crystal	symmetry	system	theory	remark	result	lab value
ZrCu2Zn9	I4_1/amd	-	r2SCAN meta-GGA	-	magnetic moment per atom 0.00 μ_B/atom	-
Sr4Ca3CdCo4(PO4)8	P1	-	r2SCAN+U	-	mass per unit volume 4.01 g cm⁻³; signed distance to the hull of all other phases (positive above) 13 meV atom⁻¹	-
Ba3Fe2O6	R-3c	-	r2SCAN+U	-	magnetic moment per atom 0.00 μ_B/atom	-
HgGeSe	P2_1/m	(110) surface	r2SCAN+rVV10	-	E_vac − E_F 4.08 eV	-
LaZn2PN4	I-42m	-	r2SCAN meta-GGA	-	E_form -0.87 eV per atom	-
Zr3TaSi2	Fmm2	-	r2SCAN+rVV10	-	shear modulus μ 112 GPa; Young's modulus (Y) 271 GPa	-
half-Heusler GdNiBi	-	-	r2SCAN meta-GGA	-	incompressibility 85 GPa	-
ordered Ba0.5Sr0.5TiO3	I4mm	(100) surface	the study of adsorption in HSE06+D4 (starting from r2SCAN's structures)	-	HSE06-D4 E_ad of F 0.462 eV	-
Cs2GeTe3	C2/m	-	r2SCAN+rVV10	-	incompressibility 11 GPa	-
Y5Al2Bi	I4/mcm	-	r2SCAN+rVV10	-	E_form -0.56 eV per atom	-
Ga2Al4O9	P-3c1	-	r2SCAN meta-GGA	-	E_form -2.89 eV per atom	-
SrMo2O4	I4_1/amd	-	r2SCAN+U	-	E_form -2.30 eV per atom	-
Ba4Pd	P2/m	-	r2SCAN meta-GGA	the magnetic order is undecided	magnetic moment per atom 0.07 μ_B/atom	-
Ba3Ir2Zn7	I4/mmm	-	r2SCAN meta-GGA	-	incompressibility 49 GPa	-
CdInSbTe	R3m	-	r2SCAN meta-GGA	-	optical dielectric constant calculated with r2SCAN 10.96	-
BaFe4O7	P63/m	-	r2SCAN meta-GGA	-	E_form -1.98 eV per atom	-
Ag2HgGeTeSe3	P1	-	r2SCAN meta-GGA	-	atomic volume 27.6 Å³/atom	-
Sr2Mg(BO3)2	C2/m	-	DD-RSH-CAM with spin-orbit coupling	-	theoretical band gap 8.61 eV	optical gap = 7.21 eV (single crystal, UV cut-off edge in transmission)
magnesium orthotellurate (Mg3TeO6)	R-3	gap: HSE06, wavelength: 589, thickness: 500	r2SCAN with independent particles and HSE06's gap, at 589 nm	-	index of refraction at λ = 589 nm (if hν is below the direct bandgap) 1.76; birefringence Δn at 589 nm for a photon energy below the direct gap 0.004	-
double perovskite barium indium tantalate	-	-	HSE06 hybrid DFT	-	theoretical minimum direct energy gap 5.93 eV; theoretical E_gap with SO coupling 5.83 eV	-
Ag2SnTe2Se	Cmc21	interstitial Sn	the study of a defect in DD-RSH-CAM (with r2SCAN+rVV10's lattice and size correction)	-	E_C − E_D (DD-RSH-CAM) 0.31 eV; DD-RSH-CAM energy separation between the deepest defect level and the nearer of the VBM and CBM 0.31 eV	-
SrCa2P2	Pnma	-	r2SCAN+rVV10	-	magnetic moment per atom 0.00 μ_B/atom	-
MgAlSiN3	Cc	-	r2SCAN meta-GGA	-	magnetic moment per atom 0.00 μ_B/atom	-
LuAl3C3	P6_3/mmc	(10-10) surface	r2SCAN meta-GGA	-	E_vac − E_VBM 3.92 eV	-
lithium iodide (LiI)	P6_3mc	-	r2SCAN+rVV10	-	effective mass of electrons 0.36 m₀	-
Ba3Zr2O7	I4/mmm	-	the study of doping limits (r2SCAN+rVV10, against HSE06's band edges)	-	n-type doping limit below the conduction band minimum -0.53 eV; p-type pinning level E_pin − E_VBM 0.91 eV	-
Li	Im-3m	-	r2SCAN meta-GGA	-	atomic volume 21.0 Å³/atom	volume = 21.63 Å³/atom (293 K, diffraction)
Si6O11(C4H10N2)(OH)2	C2/c	-	r2SCAN+rVV10	-	separation between the STH level and the top of the valence band 2.61 eV; hole self-trapping energy 1.283 eV	-
vysotskite (palladium(II) sulfide)	P4_2/m	-	r2SCAN+rVV10	-	Wulff shape elongation 1.16; degree of flatness of the equilibrium particle shape 1; Wulff area fraction of the main facet family 28 %; weighted surface energy of the Wulff shape 1.15 J m-2; E_f of a 5 nm nanoparticle -0.315 eV per atom; Wulff crystal sphericity 0.96	-
Pb2Ti3O8	C2/m	interstitial Na	r2SCAN+rVV10, against HSE06's band edges	-	donor ionisation energy (E_C − E_D) 0.30 eV; min(E_T − E_V, E_C − E_T) for the deepest defect level 0.30 eV	-
Ti2Se	Pnnm	(100) surface	r2SCAN+rVV10	-	E_vac − E_F 3.99 eV	-
post-perovskite magnesium metagermanate	Cmcm	chromium-on-germanium substitution (Cr_Ge)	r2SCAN, against HSE06's band edges	-	donor ionisation energy (E_C − E_D) 3.24 eV; E_A − E_V 2.32 eV; min(E_T − E_V, E_C − E_T) for the deepest defect level 2.32 eV	-